Compound & Space group & System & Method & Remark & Result & expt. \\
\hline
clean TiN(100) surface & - & reaction Ru(EtCp)2 → C14H17Ru* + H* (by C-H scission, on the surface's metal atoms; Ru(EtCp)2 = bis(ethylcyclopentadienyl)ruthenium) at a full inhibitor layer of acetylacetone (enol) (bound by Hacac → C5H7O2* + ½ H2; 3.4 per nm²), less one molecule per cell,, 1.78 nm² cell, gas at 10 Pa & transition-state theory on optB88-vdW//r2SCAN+rVV10 & not checked against measurements; a product has no bond to the surface, and might desorb; its electronic state is in doubt; with estimated vibrations & log10 of the reverse rate constant in s⁻¹ (250 °C) 9.4 & - \\
CCHCH$_{2}$CCCH$_{2}$CH$_{2}$CHO adsorbed on the Ru(0001) surface & - & - & rev-vdW-DF2 & this method missed its lab check & formation energy (against CH4(g), H2O(g) and H2(g)) 6.34 eV & - \\
reaction Mo(N(CH3)2)* → Mo* + N(CH3)2* on Mo/N-terminated β-Mo2N(001) & - & - & optB88-vdW//rev-vdW-DF2 & this method puts whole depositions too far uphill & reaction energy (each species adsorbed separately) 0.55 eV & - \\
Al$_{2}$O$_{3}$ on the As-terminated (001) face of In$_{0.5}$Ga$_{0.5}$As & - & As atom (bonded to 1 Ga at 2.47 Å, 1 As at 2.49 Å and 1 In at 2.65 Å; 2.3 Å from the defect's centre; 1.0 Å into the In0.5Ga0.5As from the interface) at a regular As-As bond with added H (charge +1; 1.4 Å into the In0.5Ga0.5As from the interface) in a stack & PBEsol ΔSCF on HSE06 geometries & atoms' shifts narrowly missed their lab check; one small model of the interface; the alloy is an ordered stand-in & core-level As 3d binding-energy shift (relative to the mean line inside the In0.5Ga0.5As without the defect) 0.32 eV; initial-state part of the As 3d shift (relative to the mean line inside the In0.5Ga0.5As without the defect) 0.30 eV; final-state (screening) part of the As 3d shift (relative to the mean line inside the In0.5Ga0.5As without the defect) 0.02 eV & - \\
gaseous SnH3(OiPr)⁻ & - & doublet, anion of: trihydrido(isopropoxo)tin & ωB97X-D3(BJ) & - & highest Hirshfeld spin population on one lone H on the central Sn 0.18; Hirshfeld spin population on the isopropoxo ligand 0.20 & - \\
Pt(111) with a terrace Br coverage of 0.9 nm⁻² & - & etch step *PtBr + *Br → PtBr2(g) (the Pt is an adatom, and takes Br from the terrace), 1.07 nm² cell & r2SCAN+rVV10 & its electronic state is in doubt & Bader charge of the reacting Br atom at the transition state -0.22 e & - \\
a-Al$_{2}$O$_{3}$ (7.2 OH/nm²) & - & reaction O-[C3H9Si]* + MoOCl4 → O-MoOCl3* + [C3H9Si]Cl at a full inhibitor layer of (dimethylamino)trimethylsilane (bound by SiMe3(NMe2) + H* → SiC3H9* + C2H7N; 2.7 per nm²), less one molecule per cell,, 1.11 nm² cell & optB88-vdW//r2SCAN+rVV10 & not checked against measurements; one patch of a glass that a learned potential made; the slab has a lower form & transition-state energy (relative to the separated reactants) 0.02 eV; activation barrier (from the adsorbed state) 1.04 eV; reaction energy (from the separated reactants to the adsorbed products) -1.39 eV; reaction energy (from the separated reactants to the separated products) -0.63 eV & - \\
polar orthorhombic (Pca21) ZrO$_{2}$ with Y on 6.25% of the cation sites and compensating vacancies on 1.56% of the O sites & - & (001) film at -3% biaxial strain, one quasi-random Zr30Y2O63 cell & PBEsol & not checked against measurements & lattice constant a 5.107 Å; lattice constant b 4.914 Å; lattice constant c 5.210 Å & - \\
ordered Hf$_{0.5}$Zr$_{0.5}$O$_{2}$ & P-1, triclinic & C dopant on a Zr site, an ordered alloy & DD-RSH-CAM & this charge state isn't settled & distance from the C atom to its nearest neighbour, O (charge -2) 1.32 Å; displacement of the C atom from the lattice site (charge -2) 0.94 Å & - \\
hydrogenated amorphous silicon, with 10% H (modelled as H12Si108) & - & reaction Si-Si + NH3 → Si-NH2 + H-Si of one molecule with one Si-Si bond, at the bond with the lowest transition state found & rev-vdW-DF2 on r2SCAN+rVV10 geometries & barely checked against measurements; a learned potential made the glass; probably about 0.2 eV too low, to judge by coupled cluster on molecules; includes the molecule's move from another atom, where it may react more easily & activation barrier (from the molecule's lowest state beside the bond) 2.01 eV & - \\
aqueous oxidation of the Si-H bond of Si(NH2)3-H (a cluster model of hydrogen-rich nitride or polysilazane) by HO2⁻ & - & 3 further explicit waters, etchant at 1 mol/L, multistep oxidation & PBE0-D3(BJ)/SMD//B3LYP-D4 & this method missed its lab check & Gibbs energy barrier at 25 °C (largest rise from the reactants or any minimum reached first) 49.7 kJ/mol; log10 of the Eyring rate per bond in s⁻¹ (25 °C, 1 mol/L of etchant) 4.1 & - \\
Si-terminated TiSi(210) (lattice constants b < c < a) with adsorbed SiCl$_{3}$N(CH$_{3}$)$_{2}$ & - & - & RPBE//rev-vdW-DF2 & the same calculation in rev-vdW-DF2 missed its lab check & adsorption energy (negative if bound) 0.27 eV; formation energy (against CH4(g), NH3(g), SiH4(g), HCl(g) and H2(g)) 0.09 eV & - \\
breakdown of Al(CH$_{3}$)Cl already adsorbed on Al/Ir-terminated IrAl(110) into AlCl* and CH$_{3}$* & - & - & RPBE//rev-vdW-DF2 & this method puts whole depositions too far uphill & reaction energy (each species adsorbed separately) -0.11 eV & - \\
gas-phase ion-pair dissociation e⁻ + TaOBr → TaBr⁺ + O⁻ + e⁻ & - & - & ωB97M-V//ωB97X-D3(BJ) & not checked against measurements; a ground state's spin is unsure & thermochemical threshold energy at 0 K 13.77 eV & - \\
the reactant complex of the gas-phase reaction Si(CH3)3(N(CH3)2) + Si(NH2)(OSiH3)3 → Si(CH3)3(NH2) + Si(OSiH3)3(N(CH3)2) & - & singlet; second reactant: a molecular model of an amino group on oxide; surface modeled: silicon oxynitride & PBE0-D3(BJ)//ωB97X-D3(BJ) & not checked against measurements & enthalpy at 298 K relative to the separated reactants -34.4 kJ/mol & - \\
amorphous InGaZnO$_{4}$ quenched at 3 K/ps & - & O atom (neighbours Ga at 1.84 Å (which has 4 O), Zn at 1.99 Å (4 O), Zn at 2.07 Å (5 O), Zn at 2.31 Å (5 O); 2.62 Å from the defect) at interstitial H (charge 0; as H on metal; nearest metals Zn at 1.7 Å, Ga at 2.1 Å, Ga at 2.6 Å, In at 2.9 Å and In at 3.3 Å) & r2SCAN & a learned potential made the glass; the structure isn't a minimum in HSE06; this form is never the stable one in HSE06 & net s spin on the atom (in its PAW sphere) 0.003 electrons; net p spin on the atom (in its PAW sphere) 0.084 electrons & - \\
the gas-phase reaction W(C2Me2)(CO)5 → W(CO)5 + butyne & - & C2Me2: 2-butyne, butyne: 2-butyne & PBE0-D3(BJ) & - & W-C distance to the leaving ligand in the reactant 2.426 Å; total Wiberg-Mayer bond order to the leaving ligand 0.50; Bader charge on the leaving ligand in the reactant -0.02 e; electronic dissociation energy to unrelaxed fragments 177 kJ/mol & - \\
amorphous multicomponent oxide with In, Ga and Zn cations in a mole ratio of 1:1:4 & - & O atom (neighbours Ga at 1.94 Å (which has 3 O), Zn at 1.98 Å (4 O), Ga at 2.08 Å (5 O), In at 2.22 Å (5 O); 2.76 Å from the defect) at an O vacancy (charge +1; the missing O was bonded to 1 Ga and 3 Zn; nearest metals Ga at 1.7 Å, Zn at 1.7 Å, Zn at 2.2 Å, Zn at 2.6 Å and Zn at 2.9 Å) & r2SCAN & a learned potential made the glass; this form is never the stable one in HSE06 & net s spin on the atom (in its PAW sphere) 0.003 electrons; net p spin on the atom (in its PAW sphere) 0.045 electrons & - \\
α-quartz SiO$_{2}$ & - & Zr dopant on a Si site next to H in an interstitial position, charge 0, spin 1/2, about C1 symmetry, nucleus: O with 2 Si at 1.61 to 1.62 Å, 3.36 Å from the atom with the most spin & HSE06 & this charge is never the stable one & isotropic ¹⁷O hyperfine coupling a -16.2 MHz; axial ¹⁷O hyperfine coupling b (A∥ = a + 2b) -1.29 MHz; quadrupole coupling eQVzz/h of ¹⁷O -5.40 MHz; field-gradient asymmetry η 0.26; net spin on the atom (in its Voronoi cell) 0.034 electrons; net s spin on the atom (in its PAW sphere) 0.002 electrons & - \\
Cd7 Sc1 & Cmcm, orthorhombic & r2SCAN structure, axes a < c < b & PBEsol + Boltzmann transport with a constant mean free path & the same calculation in r2SCAN missed its lab check; the mean Hall coefficient's sign depends on the scattering that is assumed & ordinary weak-field Hall coefficient at 295 K (negative if electron-like) (field along a) 0.945 ×10⁻¹⁰ m³/C; ordinary weak-field Hall coefficient at 295 K (negative if electron-like) (field along b) -0.899 ×10⁻¹⁰ m³/C; ordinary weak-field Hall coefficient at 295 K (negative if electron-like) (field along c) 1.26 ×10⁻¹⁰ m³/C; ordinary weak-field Hall coefficient at 295 K (negative if electron-like) (averaged over directions) 0.436 ×10⁻¹⁰ m³/C & - \\
O4 Sn1 Sr2 & P4$_{2}$/ncm, tetragonal & - & DD-PBE0 on r2SCAN+rVV10 geometries & - & calculated band gap 5.39 eV & O4 Sn1 Sr2 (Cmce): optical gap 4.6 eV (roughly, at an unstated temperature, by optical absorption) \\
a free-standing (100) film of 4 cation layers cut from body-centred tetragonal (P42/mnm) ZnO & - & indexed on a 5.5 × 5.5 × 3.3 Å cell, bare & r2SCAN+rVV10 & this method missed its lab check & change from the bulk in the spacing between cation layers 1 and 2 (counted from the surface, mean of both faces) -4.8 %; change from the bulk in the spacing between cation layers 2 and 3 (counted from the surface, mean of both faces) -2.0 % & - \\
free pair of neutral sulfur and iodine atoms & - & lowest electronic state found, head-on collision, by centre-of-mass energy & scalar-relativistic Hartree-Fock & not checked against measurements & distance of closest approach (at 1 eV) 1.968 Å; distance of closest approach (at 3 eV) 1.851 Å; distance of closest approach (at 10 eV) 1.654 Å; distance of closest approach (at 30 eV) 1.424 Å; distance of closest approach (at 100 eV) 1.123 Å; distance of closest approach (at 300 eV) 0.837 Å & - \\
hydroxylated m-ZrO$_{2}$(-111) surface (4.5 bridging OH/nm²) & - & reaction O-H* + Zr(NMe2)4 → O-Zr(NMe2)3* + HNMe2 (Zr(NMe2)4 = tetrakis(dimethylamido)zirconium), 1.33 nm² cell & HSE06-D3(BJ)//r2SCAN+rVV10 & r2SCAN+rVV10 missed its lab check on barriers; a lower path may exist & transition-state energy (relative to the separated reactants) -2.80 eV & - \\
C$_{2}$H$_{2}$ adsorbed on the (010) surface of NiSi with mixed Ni/Si termination (lattice parameters b < a < c) & - & - & r2SCAN+rVV10//rev-vdW-DF2 & the same calculation in rev-vdW-DF2 missed its lab check & adsorption energy (negative if bound) -3.11 eV; formation energy (against CH4(g) and H2(g)) 1.79 eV & - \\
organosilicate glass (SiCOH) with two methyl groups to three Si (modelled as Si27C18O45H54) & - & one NH3 molecule, at one cell's bottleneck, centred 1.89 Å from the nearest atom of the undisturbed glass, closest contact H to H 1.87 Å & r2SCAN+rVV10 & not checked against measurements; the glass is a bond-switching model; a lower path may be missing & barrier to permeation (highest point of the easiest path through the glass, relative to the free gas) 0.39 eV; barrier to diffusion (highest point of the easiest path through the glass, relative to the lowest site) 0.78 eV; zero-point correction to the barrier to permeation 0.09 eV & - \\
C & Fd-3m & recoiling C atom, bonded to 4 C, 184-atom cell at 0 K, kicked along [-1 -0.32 -0.49], 54° from pointing at a bonded neighbour, on a line that passes 0.4 Å from the C atom 2.9 Å ahead, one trajectory after a recoil of 42.8 eV & r2SCAN molecular dynamics & - & potential energy over the perfect crystal's (at 2.15 fs) 5.37 eV; potential energy over the perfect crystal's (at 3.47 fs) 10.36 eV; potential energy over the perfect crystal's (at 4.88 fs) 14.40 eV; potential energy over the perfect crystal's (at 7.48 fs) 21.15 eV; potential energy over the perfect crystal's (at 11.21 fs) 26.69 eV; potential energy over the perfect crystal's (at 15.86 fs) 26.33 eV & - \\
gas-phase ion-pair dissociation e⁻ + ScOCl → ScCl⁺ + O⁻ + e⁻ & - & - & ωB97M-V//ωB97X-D3(BJ) & not checked against measurements; unsure, as CCSD(T) disagrees & thermochemical threshold energy at 0 K 11.90 eV & - \\
aqueous cleavage of the Si-O bond of Si(OH)-O at a corner of the prism Si6O9, on the edge between its two triangles, whose other corners bear H (a cluster model of SiO2) by acid hydrolysis with H3O⁺ & - & 3 further explicit waters, etchant at 1 mol/L, associative path & ωB97M-V/SMD//B3LYP-D4 & this method missed its lab check; probably too high, as the hydronium must stay beside the bond & Gibbs energy barrier at 25 °C (largest rise from the reactants or any minimum reached first) 99.0 kJ/mol; log10 of the Eyring rate per bond in s⁻¹ (25 °C, 1 mol/L of etchant) -4.5; log10 of the second-order Eyring rate constant per bond in L mol⁻¹ s⁻¹ (25 °C, dilute limit) -4.5 & - \\
magnesium- and zirconium-codoped wurtzite GaN, with 12.5% and 12.5% of cation sites occupied, respectively & - & stress-free, one quasi-random Ga36Mg6Zr6N48 cell & LDA & not checked against measurements & static permittivity perpendicular to c (at fixed strain) 10.69; static permittivity along c (at fixed strain) 13.76 & - \\
cubic BN & - & B vacancy next to a N vacancy, charge +1, spin 1/2, about Cs symmetry, nucleus: N with 4 B at 1.56 to 1.58 Å, 2.44 Å from the atom with the most spin, mean of 2 alike & HSE06 & - & isotropic ¹⁴N hyperfine coupling a 7.23 MHz; axial ¹⁴N hyperfine coupling b (A∥ = a + 2b) 2.50 MHz; quadrupole coupling eQVzz/h of ¹⁴N 0.27 MHz; field-gradient asymmetry η 0.11; net spin on the atom (in its Voronoi cell) 0.039 electrons; net s spin on the atom (in its PAW sphere) 0.003 electrons & - \\
pristine Rh(111) & - & surface Rh atom (bonded to 9 Rh, and to Zn of the adsorbate; level with the adsorbate-free surface's top heavy atom; one of 3 alike) beside reacted ZnMe2 (split into CH3Zn (on Rh) and CH3 (on Rh)), coverage 1.01 per nm² & r2SCAN ΔSCF on r2SCAN+rVV10 geometries & its lab check passed, but had no case like this; other products may be lower & core-level Rh 3d5/2 binding energy (from the Fermi level, calibrated to one measured line) 306.81 eV; core-level Rh 3d5/2 binding-energy shift (relative to the substrate's own line) -0.41 eV; initial-state part of the Rh 3d5/2 shift (relative to the substrate's own line) -0.48 eV; final-state (screening) part of the Rh 3d5/2 shift (relative to the substrate's own line) 0.07 eV & - \\